Crystal, Space group, Case, Theory, Result, lab value
litharge (PbO), -, -, PBE+D3(BJ), crystal density 9.120 g/cm3; average nearest-neighbour interatomic distance 2.341 Å; a-axis lattice constant 4.035 Å; c 4.994 Å; mean distance d_avg of the 4 nearest atoms from the Pb site 2.341 Å, "density 9350 kg/m³ (red, 298 K), a = 3.978, c = 5.026 Å (300 K, diffraction)"
BiHg2Br, R3m, -, PBE+D3(BJ), crystal density 7.731 g/cm3; average nearest-neighbour interatomic distance 2.891 Å; a-axis lattice constant 4.921 Å; c 21.20 Å; mean distance d_avg of the 4 nearest atoms from the Bi site 2.838 Å, -
MoCrO6, P4/mmm, -, PBE, crystal density 3.939 g/cm3; average nearest-neighbour interatomic distance 1.830 Å; a-axis lattice constant 5.244 Å; c 3.739 Å; mean distance d_avg of the 6 nearest atoms from the Cr site 1.827 Å, -
CuFe2Se4, Fd-3m, -, LDA, crystal density 7.018 g/cm3; average nearest-neighbour interatomic distance 2.307 Å; a-axis lattice constant 9.760 Å; mean distance d_avg of the 6 nearest atoms from the Fe site 2.340 Å, -
HgGa2S4, Ama2, -, PBEsol, crystal density 4.970 g/cm3; a-axis lattice constant 7.693 Å; unit-cell parameter b 7.718 Å; c 10.54 Å, "HgGa2S4 (defect chalcopyrite, I-4): density 5 g/cm³"
Ca3Pb, Pm-3m, -0.8% uniaxial strain along [001], PBEsol, crystal density 4.386 g/cm3; average nearest-neighbour interatomic distance 3.520 Å; shortest Pb–neighbor distance in the first coordination shell 3.520 Å; first-shell Pb bond distance (max.) 3.538 Å; mean transverse normal strain 0.210 %, -
MoTiN2, Pmm2, -, PBE, crystal density 7.212 g/cm3; average nearest-neighbour interatomic distance 2.151 Å; a-axis lattice constant 2.777 Å; unit-cell parameter b 2.873 Å; c 4.959 Å; mean distance d_avg of the 6 nearest atoms from the Ti site 2.156 Å, -
Ta2VC3, C2/c, -, r²SCAN, "crystal density 11.78 g/cm3; average nearest-neighbour interatomic distance 2.136 Å; a-axis lattice constant 5.359 Å; unit-cell parameter b 9.324 Å; c 5.365 Å; ∠(a, c) of the conventional cell 109.3 deg", -
WMoO4, P-421m, -, PBE, crystal density 8.408 g/cm3; average nearest-neighbour interatomic distance 1.993 Å; a-axis lattice constant 4.951 Å; c 5.541 Å; mean distance d_avg of the 6 nearest atoms from the Mo site 2.065 Å, -
rutile WO2, P42/mnm, -, PBE, crystal density 10.58 g/cm3; average nearest-neighbour interatomic distance 1.984 Å; a-axis lattice constant 5.006 Å; c 2.704 Å; mean distance d_avg of the 6 nearest atoms from the W site 2.035 Å, "WO2 (monoclinic, P21/c): density 10.82 g/cm³ (X-ray density)"
M'-YTaO4, P2/c, started as Pc, PBEsol, "crystal density 7.660 g/cm3; average nearest-neighbour interatomic distance 1.977 Å; a-axis lattice constant 5.100 Å; unit-cell parameter b 5.412 Å; c 5.281 Å; ∠(a, c) of the conventional cell 96.72 deg", "a = 5.109, c = 5.296 Å (powder, synchrotron X-ray diffraction, on the paper's own axes); YTaO4 (M' monoclinic, P2/c): density 7.55 g/cm³ (lightly doped phosphor)"
AlScB2N4, P3m1, -, PBEsol, crystal density 3.452 g/cm3; average nearest-neighbour interatomic distance 1.668 Å; a-axis lattice constant 2.922 Å; c 9.730 Å; mean distance d_avg of the 4 nearest atoms from the Sc site 1.998 Å, -
KI, Cmcm, -, rev-vdW-DF2, crystal density 3.385 g/cm3; average nearest-neighbour interatomic distance 3.485 Å; a-axis lattice constant 4.461 Å; unit-cell parameter b 13.23 Å; c 5.519 Å; mean distance d_avg of the 9 nearest atoms from the K site 3.730 Å, "KI (cubic, Fm-3m): density 3.12 g/cm³ (298 K)"
Ti2NaLaO6, P4/mmm, -, PBE, crystal density 4.925 g/cm3; average nearest-neighbour interatomic distance 2.098 Å; a-axis lattice constant 3.892 Å; c 7.871 Å; mean distance d_avg of the 12 nearest atoms from the Na site 2.827 Å, -
ZrMgSb2, R-3m, -, PBEsol, crystal density 6.003 g/cm3; average nearest-neighbour interatomic distance 2.915 Å; a-axis lattice constant 4.030 Å; c 21.18 Å; mean distance d_avg of the 6 nearest atoms from the Sb site 2.921 Å, -
Mn2Co3Fe5, P4/mmm, -, PBEsol, crystal density 8.661 g/cm3; average nearest-neighbour interatomic distance 2.412 Å; a-axis lattice constant 2.786 Å; c 13.98 Å; mean distance d_avg of the 12 nearest atoms from the Mn site 2.530 Å, -